Q: What does RPBE give for wurtzite BP ((0001) in-plane biaxial strain of +0.5%)?
A: The conduction-band effective mass is 0.35 mₑ.
In experiments on unstrained BP (zincblende, F-43m), the electron mass is 0.67 m_e (300 K).

Q: What does PBEsol give for the lanthanum scandium ruthenium oxide La2ScRuO6 (Fm-3m, No. 225)?
A: The mean atomic volume is 12.5 Å3/atom.

Task: estimate the PBEsol result for the barium zirconium lead oxide Ba2ZrPbO6 (P4/mmm, No. 123) ((001) in-plane biaxial strain of +1.5%) (remark: doubtful: the gap is so narrow that the bands may be crossed or inverted).
Answer: theoretical band gap 0.07 eV

Task: estimate the r2SCANh result for alpha-cristobalite SiO2 (P41212, No. 92) ([110]–[001] shear strain: +0.75%).
Answer: theoretical minimum direct band gap 7.147 eV
Experimentally, unstrained SiO2 (P42/mnm) has an optical gap of 8.75 eV (single crystal, 290 K, optical absorption threshold).